Q: What does MACE-MPA-0 (machine-learned potential) give for Zn3CaO4 (Cm, monoclinic)?
A: The V/N is 13.7 Å³/atom.

When LaFeO3 (orthorhombic, Pnma) is measured, the density is 6.63 g/cm³.
Task: estimate the PBEsol result for LaFeO3 (P3m1).
Answer: calculated density 6.107 g/cm3, avg. NN distance rNN 2.111 Å, a-axis length 3.675 Å, c-axis length 5.643 Å and average distance from the Fe site to its 4 nearest neighbors 2.052 Å

Q: What does PBE give for NiPdSi2 (P4mm, tetragonal)?
A: The density of electronic states g(E) within roughly 0.2 eV on either side of the Fermi level is 0.280 states/eV per atom and the mean magnitude of the group velocity on the Fermi surface is 6.402 10⁵ m/s.

Task: estimate the LAK result for TiHfO4 (Pnc2, orthorhombic).
Answer: hole effective mass (harmonic mean over directions) 1.633 m₀

Q: What does r2SCAN+rVV10 give for ReLi2Cl6 (R-3) (remark: not the ground state; doubtful)?
A: The electron effective mass m* is 2.32 m₀.

Task: estimate the r2SCAN result for FeSi (F-43m).
Answer: density of electronic states g(E) within roughly 0.2 eV on either side of the Fermi level 0.902 states/eV per atom, mean magnitude of the group velocity on the Fermi surface 5.072 10⁵ m/s, spin polarization P close to the Fermi level -41.86 % and highest spin magnetic moment among all atomic sites 2.536 μB

Task: estimate the PBE+D3(BJ) result for mitrofanovite Pt3Te4 (R-3m) (+3% biaxial strain in the (0001) plane).
Answer: density of electronic states g(E) within roughly 0.2 eV on either side of the Fermi level 0.353 states/eV per atom, energy relative to the unstrained structure 21.73 meV atom⁻¹ and average in-plane stress (tensile positive) 5.044 GPa

In experiments on Fe11MoY (alloy, I4/mmm), the saturation moment per atom is 1.508 μB (5 K, high-field magnetization extrapolated to zero field).
Q: What does PBE give for Fe11MoY (Imm2, orthorhombic)?
A: The magnetization M is 1.60 Bohr magnetons per atom.

Task: estimate the LDA result for LaNaCs2Cl6 (P4/mmm, tetragonal) (under 6 GPa pressure).
Answer: computed bandgap energy 3.46 eV

Q: What does PBE give for ZrSiCSn (P3m1)?
A: The computed bandgap energy is 0.00 eV.

Q: What does PBEsol give for CuSnO2 (Imma) (+2% biaxial strain in the (100) plane, other dimensions held)?
A: The density of electronic states g(E) within roughly 0.2 eV on either side of the Fermi level is 0.461 states/eV per atom, the spin polarization P close to the Fermi level is 9.07 %, the highest spin magnetic moment among all atomic sites is 0.210 μB, the energy relative to the unstrained structure is 3.894 meV atom⁻¹ and the average in-plane stress (tensile positive) is 2.085 GPa.

Q: What does PBEsol give for Al2KRbBr8 (Cmmm, orthorhombic)?
A: The electron effective mass m* is 0.33 m₀.

Q: What does WC give for NaGeI3 (R3m, rhombohedral)?
A: The computed bandgap energy is 1.03 eV.

Q: What does PET-MAD-S 1.6 (machine-learned potential) give for SnTi5N6 (C2/m, monoclinic) (under biaxial strain of +4.5% in the (001) plane)?
A: The V/N is 10.7 Å³/atom.

Q: What does GFN1-xTB (tight binding) give for PbSi3C2Ge2 (Cmm2)?
A: The V/N is 17.3 Å³/atom.

Task: estimate the MEAM (force field) result for L12 Cu3Pd (under biaxial strain of +2% in the (111) plane).
Answer: energy relative to the unstrained structure 7.630 meV atom⁻¹ and average in-plane stress (tensile positive) 4.744 GPa

Task: estimate the PBEsol result for Ga2Ca (R-3m, rhombohedral).
Answer: electronic density of states at the Fermi level N(EF) 0.601 states/eV per atom

Q: What does LDA give for TaBiSr2O6 (I4/m, tetragonal)?
A: The hole effective mass (harmonic mean over directions) is 0.449 m₀.

Q: What does PBEsol give for SnCuBaO4 (I4mm, tetragonal)?
A: The V/N is 13.6 Å³/atom.

Task: estimate the PBE+D3(BJ) result for ReTiS4 (P-3m1, trigonal).
Answer: enthalpy of formation -0.83 eV atom⁻¹

Experiment gives unstrained Ir (Fm-3m) a volume of 14.15 Å³/atom (diffraction).
Task: estimate the GFN1-xTB (tight binding) result for hexagonal close-packed Ir (under biaxial strain of -1.5% in the (11-20) plane).
Answer: V/N 15.1 Å³/atom

Task: estimate the LAK result for AgTaO3 (Pm-3m, cubic).
Answer: density of electronic states g(E) within roughly 0.2 eV on either side of the Fermi level 1.198 states/eV per atom

Task: estimate the PBE+rVV10L result for a nanosheet of Ti2Cl3Br3 (ε_biax = +2% in plane) (remark: doubtful).
Answer: valence band maximum below the vacuum level 5.08 eV

Task: estimate the EAM (force field) result for Al3Ni2 (R-3m) (+3% biaxial strain in the (11-20) plane).
Answer: V/N 14.9 Å³/atom